First-principles data

Experimentally, NbO (Pm-3m) has a volume of 12.44 Å³/atom (diffraction). With DFT-LDA, we obtain for NbO (niobium monoxide) [Pm$\bar{3}$m] a V/N of 12 Å^3/atom.

With r²SCAN, we obtain for HfTi$_2$O$_5$ [Cm] (-2.4% (001) biaxial strain) a V/N of 11 Å^3/atom.

Calculations on Sn$_2$Hf$_4$SiGeO$_{16}$ [Pmmm] with GGA-PBE yield a V/N of 12 Å^3/atom.

With DFT-LDA, we obtain for Al$_2$NP [R3m] a V/N of 15 Å^3/atom.

With r²SCAN, we obtain for InGa$_5$P$_6$ [P3m1] a V/N of 21 Å^3/atom.

Calculations on MoNiP$_2$ [P6$_3$/mmc] with GGA-PBE yield a V/N of 14 Å^3/atom.

With rev-vdW-DF2, we obtain for Ge$_2$SbAsTe$_5$ [P3m1] a V/N of 29 Å^3/atom.

In the lab, unstrained ZnGeN2 (Pna21) shows a volume of 11.40 Å³/atom (diffraction). With DFT-LDA, we obtain for ZnGeN$_2$ (zinc germanium nitride) [P3m1] (+2.4% [11$\bar{2}$0] uniaxial strain) a V/N of 11 Å^3/atom.

In experiments on Ru2Zr (P63/mmc), the volume is 16.23 Å³/atom (diffraction). With r²SCAN, we obtain for C14 Laves phase Ru$_2$Zr a V/N of 16 Å^3/atom.

Calculations on Ti$_2$Li$_4$SiGeO$_{10}$ [P$\bar{4}$m2] with PET-MAD-S 1.6 (machine-learned potential) yield a V/N of 10 Å^3/atom.

Calculations on Zn$_5$Ca [F$\bar{4}$3m] with PBE+D4 yield a V/N of 17 Å^3/atom.

Experiment gives AlAgLi2 (F-43m) a volume of 16.00 Å³/atom (diffraction). Calculations on AlAgLi$_2$ [Fm$\bar{3}$m] with vdW-DF2 yield a V/N of 17 Å^3/atom.

Calculations on K$_2$NiF$_6$ (potassium hexafluoronickelate(IV)) [Fm$\bar{3}$m] with vdW-DF-cx yield a V/N of 15 Å^3/atom.

Calculations on Al$_6$Cu$_2$Ir [I4/mmm] (at p = 3 GPa) with MS2 yield a V/N of 16 Å^3/atom.

With GGA-PBEsol, we obtain for NbTa$_3$TiC$_5$ [R3m] (-3% [0001] uniaxial strain) a V/N of 11 Å^3/atom.

With PET-MAD-S 1.6 (machine-learned potential), we obtain for InGa$_3$N$_4$ [Pm$\bar{3}$m] a V/N of 10 Å^3/atom.